Simulation summary

NaLi2Zr3Rh3Sn3 (Imm2), P = 9 GPa by r2SCAN -> calculated min. direct gap 1.625 eV
cadmium diarsenide (I4122), ε_[110] = -1.5%, uniaxial by HSE06 -> calculated min. direct gap 1.466 eV, E_strained − E_unstrained 1.224 meV/atom, uniaxial tensile stress (negative in compression) -1.013 GPa
lead(II) oxide (Pnma), biaxially strained by -1% in the (100) plane by LDA (VWN) -> calculated min. direct gap 1.875 eV; vs experiment: unstrained PbO (P4/nmm): smallest direct gap = 2.84 eV (300 K, optical absorption)
Rb2ZrF4Cl2 (C2/m) by DD-RSH-CAM -> calculated min. direct gap 9.540 eV
K2ZnGeO4 (I-4), on the lattice of K2CdGeO4 by DD-r2SCANH -> calculated min. direct gap 6.229 eV
CdI2-type hafnium disulfide by DD-RSH-CAM -> calculated min. direct gap 2.803 eV
AuIrS2 (R-3m), +1% uniaxial strain along [0001] by HSE06 -> calculated min. direct gap 2.515 eV, E_strained − E_unstrained 1.560 meV/atom, uniaxial tensile stress (negative in compression) 2.611 GPa
B2NAs (P-4m2), P = 5 GPa by HSE06 -> calculated min. direct gap 0.870 eV